Compound & Symmetry & System & Functional & Remark & Highest phonon wavenumber at q = 0 (without LO–TO splitting) [cm⁻¹] & experimental value \\
\hline
rhombohedral Cu₂InSnSb₂ & R3m, rhombohedral & - & HSE06 & without LO-TO splitting & 162 & - \\
orthorhombic ordered Sn₀.₁₂₅Ge₀.₁₂₅Si₀.₇₅ & Pmm2, orthorhombic & at 2 gigapascals & r²SCAN & without LO-TO splitting & 497 & - \\
chalcopyrite magnesium silicon arsenide & - & (001) in-plane biaxial strain of -3% & SevenNet-l3i5+D3(BJ) (machine-learned potential) & without LO-TO splitting & 383 & - \\
In3GaAsSb3 & Pm & - & PBEsol & without LO-TO splitting & 208 & - \\
orthorhombic Ru₃ZnAl₄ & Pmmm, orthorhombic & - & PET-MAD-S 1.6 (machine-learned potential) & without LO-TO splitting & 397 & - \\
tetragonal CaPd₂Zn₂ & I4/mmm, tetragonal & - & PET-OMat-S (machine-learned potential) & without LO-TO splitting & 183 & - \\
trigonal Cs₂RbBr₃ & P3̄m1, trigonal & - & MACE-MPA-0 (machine-learned potential) & without LO-TO splitting & 99 & - \\
MgCd2Zn2Te5 & I-4m2 & - & PET-MAD-S 1.6 (machine-learned potential) & without LO-TO splitting & 289 & - \\
orthorhombic Y₂Si₃ & Fdd2, orthorhombic & - & PBEsol & without LO-TO splitting & 339 & - \\
cubic HfPdAgCd & F4̄3m, cubic & - & PET-OMAD-S (machine-learned potential) & without LO-TO splitting & 155 & - \\
thortveitite-type indium disilicate & - & [001] axis strained uniaxially by +1% & r²SCAN & without LO-TO splitting & 1150 & unstrained In2Si2O7 (C2/m): highest zone-centre phonon = 1175 cm⁻¹ (infrared spectroscopy) \\
SnCdSe2 & P-4m2 & - & vdW-DF-C09 & without LO-TO splitting & 188 & - \\
Zr8LiPdAg2 & I4/mmm & +4.5% shear strain between [100] and [001] & r²SCAN & without LO-TO splitting & 420 & - \\
rhombohedral Au₄SrAs₂ & R3̄m, rhombohedral & - & PBEsol & without LO-TO splitting & 149 & - \\
tetragonal Y₂AsN & P4/mmm, tetragonal & at 10 gigapascals & WC & without LO-TO splitting & 331 & - \\
orthorhombic YScN₂ & Pmmn, orthorhombic & - & PET-OMat-S+D3(BJ) (machine-learned potential) & without LO-TO splitting & 580 & - \\
Ta3Au & Pm-3n & on the lattice of Hf3Au & PBEsol & without LO-TO splitting & 186 & - \\
Pb3GeSi6 & R3m & on the lattice of Sn3GeSi6 & PBEsol & without LO-TO splitting & 468 & - \\
trigonal Ge₃S₂Se₂Te₂ & P3m1, trigonal & lattice parameters set to Hf₃S₂Se₂Te₂ values & r²SCAN+rVV10 & without LO-TO splitting & 310 & - \\
HfPt4Se9Te & P3m1 & +1.6% biaxial strain in the (0001) plane & r²SCAN+D3(BJ) & without LO-TO splitting & 230 & - \\
tetragonal hafnium oxide & - & at 5 gigapascals & r²SCAN & without LO-TO splitting & 702 & HfO2 (P21/c) at ambient pressure: highest zone-centre phonon = 773 cm⁻¹ (Raman scattering) \\
hexagonal LuTaP₂ & P6₃/mmc, hexagonal & - & PBEsol & without LO-TO splitting & 387 & - \\
A7 antimony & - & (112̄0) in-plane biaxial strain of -1% & HSE06 & without LO-TO splitting & 166 & unstrained Sb (R-3m): highest zone-centre phonon = 150.8 cm⁻¹ (single crystal, 290 K, femtosecond pump-probe reflectivity) \\
monoclinic In₄Al₂NP₅ & Pm, monoclinic & - & GFN1-xTB (tight binding) & without LO-TO splitting & 415 & - \\